compound, symmetry, case, lab value, method, remark, result
Ga₂S₂Se, I4₁md, "point defect V_Ga×, 40-atom supercell", -, GW (G0W0@r²SCAN), -, calculated max. energy gap near EF 2.023 eV; calculated energy separation between the highest filled and lowest empty states 2.023 eV
In2AlNAs2, I-4m2, "(100) surface, 5.9 Å film", -, optPBE-vdW, doubtful: it includes the strain energy of another functional's geometry, surface formation energy 0.79 J/m2
Hf₄N₇Zr₃, C2/m, "point defect Zr_Hf× (site 2 of 2), 42-atom supercell, referenced to the pure elements", -, r²SCAN+SOC, doubtful: it includes the strain energy of another functional's geometry, energy of formation -0.09 eV
AgCs₃K₂Sb₂, R3̄m, -, -, GGA-PBEsol, doubtful, mh* (harmonic average over directions) 1.218 m_0
Ge₃Sc₁₀Te₃, P6̄2m, -, -, rev-vdW-DF2, -, electronic DOS in a window of about ±0.4 eV centered on the Fermi energy 0.827 states/eV per atom
NiSi₂Ta₂, C2/m, -, -, HSE, doubtful: it includes the strain energy of another functional's geometry, heat of formation -0.72 eV per atom
ordered Hg₀.₆Zn₀.₄Te, Imm2, -, -, optB88-vdW, doubtful: it includes the strain energy of another functional's geometry, heat of formation -0.21 eV per atom
ordered Zr₀.₅Ti₀.₅Se₂, -, atomically thin sheet, -, r²SCAN, -, EA 5.43 eV
AsCo₂Te₂, P6₃/mmc, "atomically thin sheet, 4-layer", -, r²SCAN+D3(BJ), -, mean distance to the closest neighbouring atom 2.456 Å; thickness d from the bottommost to the topmost atom 30.27 Å; mean interlayer distance 8.343 Å
CuMg₂, Fddd, -, formation enthalpy = -28.8 kJ/mol (298 K), r²SCAN, -, heat of formation -0.10 eV per atom
IrRh₄, I4/m, -, -, HSE, doubtful: it includes the strain energy of another functional's geometry, heat of formation -0.01 eV per atom
LiZrNiIn, F-43m, "neutral In-on-Ni antisite, 32-atom cell, from the pure elements", -, HSE, doubtful: it includes the strain energy of another functional's geometry, energy of formation 2.69 eV
La2AgAl7, P4mm, "Ga substituting for Al (site 4 of 5), 1 in 28", -, GGA-PBEsol, -, electronic DOS in a window of about ±0.4 eV centered on the Fermi energy 0.390 states/eV per atom
MgNiIn, Pnma, "(100) surface, 8.5 Å film", -, HSE, -, electronic DOS in a window of about ±0.2 eV centered on the Fermi energy 0.532 states/eV per atom
Pb4SnSe5, C2/m, "(100) surface, 12.4 Å film", -, HSE, -, mean distance to the closest neighbouring atom 2.845 Å; z_max − z_min of the slab's atomic positions 11.21 Å; shortest interatomic distance 2.697 Å
kagome-staircase nickel orthovanadate, -, -, "band gap = 2.29 eV (Kagome staircase, single crystal, 300 K, optical absorption)", GW (G0W0@r²SCAN), -, calculated max. energy gap near EF 3.430 eV; calculated energy separation between the highest filled and lowest empty states 3.430 eV
N₅O₂Zr₅, C2/m, "point defect V_Zr× (next to 4 N and 2 O), 36-atom supercell, referenced to the pure elements", -, BLYP, doubtful: it includes the strain energy of another functional's geometry, energy of formation 6.23 eV
Au₂CoSc₃, P4/mmm, "point defect Zn_Au, 5.56% Zn substitution", -, N12, doubtful, total spin magnetic moment of the cell 4.043 μ_B
α-FeSO4, Cmcm, "neutral Fe-on-S antisite, 36-atom cell", -, HSE, -, total spin magnetic moment of the cell 32 μ_B; largest single-site spin moment (m_max) 3.981 μ_B
Ti2Ge, I4/mcm, "(101) surface, 7.8 Å film", -, SCAN+rVV10, -, electronic DOS in a window of about ±0.2 eV centered on the Fermi energy 0.854 states/eV per atom
(100) Co₂SnZr₂ surface, Cmmm, 7.8 Å thin film, -, HSE, doubtful: it includes the strain energy of another functional's geometry, surface formation energy 1.89 J/m2
PbCO2Cl, C2/m, "(110) surface, 12.4 Å film", -, PET-MAD-S 1.6 (machine-learned potential), -, surface formation energy 0.26 J/m2
(110) PtRh surface, I4₁/amd, 9.5 Å thin film, -, r²SCAN, -, surface formation energy 2.35 J/m2
tetragonal STO, I4/mcm, "point defect Ce_Sr, 1 in every 8 substituted", -, GGA-PBEsol, -, substitution energy -0.43 eV